Simulation summary

We ran DFT (PBEsol) on LaAuO$_{2}$ (R$\bar{3}$m, no. 166) (at 12 GPa) (remark: without LO-TO splitting) and found that its top zone-centre optical mode is 708 1/cm.
When BP (F-43m) is measured, the highest zone-centre phonon is 794 cm⁻¹ (zinc blende, 300 K, Raman scattering). When zinc-blende boron phosphide is calculated with HSE06 hybrid DFT (remark: without LO-TO splitting), the top zone-centre optical mode is 842 1/cm.
When Zn3GaAl (P63mc) is calculated with DFT (PBEsol) (remark: without LO-TO splitting), the top zone-centre optical mode is 259 1/cm.
When Cd$_{2}$ZnSe$_{2}$Te (P3m1, no. 156) is calculated with Stillinger-Weber (force field) (remark: without LO-TO splitting), the top zone-centre optical mode is 298 1/cm.
We ran DFT (PBEsol) on TaPt (P4/mmm, no. 123) (remark: without LO-TO splitting) and found that its top zone-centre optical mode is 162 1/cm.
When HfRuRhGa (F$\bar{4}$3m, no. 216) (+1.5% biaxial strain in the (001) plane) is calculated with HSE06 hybrid DFT (remark: without LO-TO splitting), the top zone-centre optical mode is 224 1/cm.
We ran DFT (PBEsol) on Zr3ScAu4 (I4mm) (remark: without LO-TO splitting) and found that its top zone-centre optical mode is 237 1/cm.
When LaTiNi2 (Amm2) is calculated with DFT (PBEsol) (remark: without LO-TO splitting), the top zone-centre optical mode is 200 1/cm.
When Pb$_{5}$ZnSe$_{2}$Te$_{4}$ (P3m1, no. 156) is calculated with r2SCAN meta-GGA (remark: without LO-TO splitting), the top zone-centre optical mode is 185 1/cm.
We ran MACE-MPA-0 (machine-learned potential) on InAl$_{4}$NAs$_{4}$ (Imm2, no. 44) (remark: without LO-TO splitting) and found that its top zone-centre optical mode is 421 1/cm.
We ran DFT (PBEsol) on HInSe$_{2}$ (R3m, no. 160) (remark: without LO-TO splitting) and found that its top zone-centre optical mode is 1474 1/cm.
We ran HSE06 hybrid DFT on C15 NbCr2 (Fd-3m) (remark: without LO-TO splitting) and found that its top zone-centre optical mode is 417 1/cm.